First-principles data

r²SCAN+D3(BJ) gives a sheet of Sb2S3 (C2/m) (1 layer) an ionization potential of 6.28 eV.
rev-vdW-DF2 predicts that Mo1 S2 Se2 Ti1 (#156) has a density of states within about 0.4 eV of the Fermi level of 0.307 states/eV per atom.
r²SCAN+rVV10 predicts that a 2D form of Se4 Sn1 Ti1 (#10) (2-layer slab) has a work function of 5.88 eV.
PBEsol gives nitrogen on the oxygen site (N_O) (next to 2 Zr) in Ba2 Hf1 O6 Zr1 (#123) (1 out of 18) a lattice constant a of 4.180 Å, a lattice constant c of 8.370 Å, a mean distance from the doped site to its 2 nearest neighbours of 2.142 Å and a change in volume per atom of 0.638 %.
GLLB-SC predicts that PbBr2 (R-3m) has a theoretical smallest direct gap of 4.483 eV. In experiments on PbBr2 (Pnma), the band gap is 4.1 eV (8 K, two-photon excitation spectroscopy).
PBE gives a (010)-oriented surface of As1 S1 Sb1 Te2 (#12) (4.0 Å slab) an ionization potential of 5.14 eV.
PET-MAD-S 1.6 (machine-learned potential) predicts that a (110)-oriented surface of Al1 Au1 Ga1 (#216) (6.4 Å slab) has a surface energy of 1.08 J/m2.
PBEsol predicts that ordered PdTe1.25Se0.75 (#156) has a formation energy of -0.35 eV/atom.
PBEsol gives aluminum on the germanium site (Al_Ge) in Ge1 Pd2 Pt2 Si3 (#6) (1 out of 4) a density of states within about 0.4 eV of the Fermi level of 0.255 states/eV per atom.
HSE06@PBE predicts that Cd3 Mg1 Te6 Zn2 (#157) has a theoretical band gap of 1.92 eV.
HSE06@PBE predicts that CsO3Cl (Pmn21) has a theoretical band gap of 6.97 eV.
SCAN gives Al2 B3 Ga1 In2 P8 (#6) a hole mass (harmonic mean over directions) of 0.296 m_e.
PBE predicts that Al1 B4 In1 N6 (#8) has a mean distance from Al to its 4 nearest neighbours of 1.928 Å and a mean distance from In to its 4 nearest neighbours of 2.123 Å.
PBE+D3(BJ) predicts that a 2D form of ordered AlTe0.5Se0.5 (remark: doubtful) has an electron affinity of 3.62 eV.
r2SCAN predicts that Na4Mg4SbP3 (Cm) has a mean distance from P to its 3 nearest neighbours of 2.533 Å and a mean distance from Sb to its 3 nearest neighbours of 2.696 Å.
PET-OMat-S (machine-learned potential) predicts that a sheet of Hf2SeSTe2 (remark: doubtful: the cell and its end members may not have kept one structure) has an energy of mixing from HfSeTe and HfSTe as such sheets of -0.603 meV/atom.
HSE06@PBE gives a 2D form of ordered SnS1.5Se0.5 (#6) (layer number N = 1) (remark: doubtful) an electron affinity of 5.14 eV.
r2SCAN predicts that a neutral mercury-site vacancy (V_Hg) in Hg1 Y1 (#221) (32-atom supercell) has a density of states within about 0.4 eV of the Fermi level of 0.814 states/eV per atom.
mBJ gives Al1 Ga2 In1 Li4 O8 (#5) an electron effective mass of 0.55 m_e.
PBEsol gives a (110)-oriented surface of Ba3 P2 S1 Zn1 (#123) (6.6 Å slab) an electron affinity of 1.91 eV.
MACE-MPA-0 (machine-learned potential) gives the (001) surface of Nb5Sb4 (I4/m) (5.4 Å film) a surface energy of 1.37 J/m2.
PBE predicts that arsenic on the sulfur site (As_S) in NiCo2S4 (nickel cobalt sulfide) (#227) (6.25% As-doped) has a density of states within about 0.4 eV of the Fermi level of 0.512 states/eV per atom.
r2SCAN predicts that a sheet of Sb2Se2S (remark: doubtful) has an electron affinity of 4.43 eV.
PBE+D3 predicts that a 2D form of CdI2-type tin diselenide (4-layer slab) has an electron affinity of 5.31 eV. When SnSe2 (P-3m1) is measured, the electron affinity is 5.18 eV (n-type).
PBEsol predicts that a (100)-oriented surface of ordered Hf0.8Zr0.2C (#12) (18.9 Å slab) has a surface energy of 4.23 J/m2.
PBEsol predicts that a (0001) film of Cu (about 14 Å thick, with Co for the outermost Cu) has a magnetic moment of 0.50 μB/atom.
r²SCAN+D4 predicts that a 2D form of InSe (indium monoselenide) has an electron affinity of 4.21 eV.
PBE0@PBE predicts that a neutral sulfur-site vacancy (V_S) in ordered ZnS0.5Se0.5 (#160) (28-atom supercell) has a theoretical widest gap near the Fermi level of 3.392 eV and a theoretical gap between filled and empty levels of 3.392 eV.
PBEsol predicts that zinc on the silicon site (Zn_Si) in Ge1 Si1 Ti1 (#43) (1 out of 12) has a substitution energy of 0.90 eV.
rev-vdW-DF2 predicts that a 2D form of 1T-tantalum disulfide (2-layer slab) has a cleavage energy of 0.43 J/m2.
PBE gives a (001)-oriented surface of TlI (thallium iodide) (#225) (7.1 Å slab) an electron affinity of 2.62 eV. Experiment gives TlI (Cmcm) an electron affinity of 3 eV.
PBE predicts that a (001)-oriented surface of PdSb2 (palladium diantimonide) (#205) (9.7 Å slab) (remark: doubtful: it includes the strain energy of another functional's geometry) has a surface energy of 0.54 J/m2.